molybdenum silicide (MoSi) (P2_13); r2SCAN; bulk modulus 224 GPa
Sc2H2ClBr3 (P3m1); HSE06+D3; mean electron mass 1.52 electron masses
Pb2Zn4SSe5 (P3m1); r2SCAN; mean electron mass 1.17 electron masses
Li-Mg-Ag-Au compound LiMgAg2Au3 (C2); PBEsol; density of states within about 0.2 eV of the Fermi level 0.247 states/eV per atom; shear modulus (Hill average) 28.39 GPa; Young's modulus (Hill average) 77.24 GPa; Poisson's ratio (Hill average) 0.360; longitudinal speed of sound in a polycrystal 3.423 km/s; transverse speed of sound in a polycrystal 1.600 km/s
silver selenide (Ag2Se) (P-3m1); r²SCAN+rVV10 (remark: doubtful); mean Fermi velocity 3.892 10⁵ m/s
In2NiAu3Sn3 (P3m1); PET-OMat-S (machine-learned potential); volume 23.5 Å³ per atom
yttrium carbide (Y3C2) (R-3m); r2SCAN; density 4.496 g/cm³; mean distance to the nearest neighbour 2.434 Å; lattice constant a 3.631 Å; lattice constant c 28.22 Å; mean distance from the C site to its 6 nearest neighbours 2.510 Å
strontium vanadium oxide (SrV2O6) (P-31m); r2SCAN; energy of formation -2.79 eV per atom
cotunnite (PbCl2) (Pnma), +0.75% shear strain between [010] and [100]; evGW@r²SCAN; calculated band gap 5.80 eV [experiment: PbCl2 (Pnma): band gap 4.86 eV (probably a direct gap, at an unstated temperature, from optical spectra, on microcrystals embedded in NaCl)]
indium silver cobalt antimonide (In3Ag2Co2Sb3) (P3m1); r²SCAN+SOC; volume 21.3 Å³ per atom
Tl2RbAsF6 (Fm-3m); MS-PBEl; mean electron mass 0.84 electron masses
Hf-Fe-Co compound HfFe4Co (F-43m); HSE06; density of states within about 0.2 eV of the Fermi level 0.447 states/eV per atom; spin polarisation near the Fermi level -12.62 %; largest spin moment on one atom 3.017 μB
calcium mercury oxide (Ca3HgO) (Pm-3m); r²SCAN-L; calculated band gap 0.00 eV
YRu2GeSi (I4mm); r2SCAN; density of states within about 0.2 eV of the Fermi level 0.468 states/eV per atom
lithium nitride (Li3N) (P6/mmm), (0001) biaxial strain, ε = +2%; AM05; volume 11.5 Å³ per atom [experiment: unstrained Li3N (P6/mmm): volume 11.36 Å³/atom (diffraction)]
iron cobalt nickel germanide (Fe2CoNiGe8) (Immm), (010) biaxial strain, ε = -0.8%; HSE12s; net moment 0.22 μB per atom
bismuth niobium oxide (BiNbO4) (Cmc2_1), +2% uniaxial deformation along [010], cell otherwise fixed; TASK; calculated band gap 3.14 eV [experiment: unstrained BiNbO4 (phase not stated): band gap 2.6 eV]
C8H20AsLiO4 (C2/c), under an applied pressure of 6 GPa; GW (G0W0@r²SCAN); calculated band gap 1.84 eV
Mg-La-Co-Cu compound MgLa2CoCu (P4/mmm); PBEsol; density of states within about 0.2 eV of the Fermi level 0.672 states/eV per atom
titanium hafnium tantalum selenide (TiHfTaSe6) (P3m1); HISS; density of states within about 0.2 eV of the Fermi level 0.261 states/eV per atom
YAB (YAl3B4O12) (R32); HLE17 (remark: doubtful); hole mass (harmonic mean over directions) 8.535 m_e
Ge4P5N3 (R3); HSE06 (remark: doubtful: it includes the strain energy of another functional's geometry); energy of formation 0.32 eV per atom
simple cubic Si, ε_biax = +2.25% in the (001) plane, all other strains zero; GFN1-xTB (tight binding); density of states within about 0.2 eV of the Fermi level 0.661 states/eV per atom; mean Fermi velocity 7.906 10⁵ m/s; energy relative to the unstrained cell 14.78 meV/atom; mean in-plane stress, positive in tension 5.722 GPa
tantalum gold carbide (Ta2Au2C) (R-3m); r2SCAN; energy of formation -0.41 eV per atom
nickel indium selenide (Ni3In2Se2) (R-3m), under uniaxial strain of -1% in the [1-100] direction; PET-OMAD-S (machine-learned potential); energy relative to the unstrained cell 0.462 meV/atom; uniaxial stress, positive in tension -0.907 GPa
cadmium lanthanum manganese oxide (CdLa2MnO6) (R-3); PBEsol+SOC; net moment 0.30 μB per atom
iron silicide (Fe5Si) (P-62m), (0001) biaxial strain, ε = -0.5%; BLYP; net moment 1.89 μB per atom
Lu-Ir-Al compound LuIrAl (P-62m), (0001) biaxial strain, ε = -3.6%; r2SCAN; calculated band gap 0.00 eV
lead scandium oxide (Pb2Sc2O5) (P4/mmm); PBEsol; hole mass (harmonic mean over directions) 0.540 m_e
Fe-Sn compound Fe3Sn (P6_3/mmc), under uniaxial strain of +0.5% in the [1-100] direction; PBEsol+DMFT; calculated band gap 0.00 eV
Hf-Pt-In compound HfPtIn5 (P4/mmm); vdW-DF-C09; lowest optical phonon at the zone centre (negative if imaginary) 61.77 cm⁻¹
Cd4Mg3ZnS2Te6 (Cm), +3% [010]/[100] shear strain; r2SCAN; mean electron mass 0.16 electron masses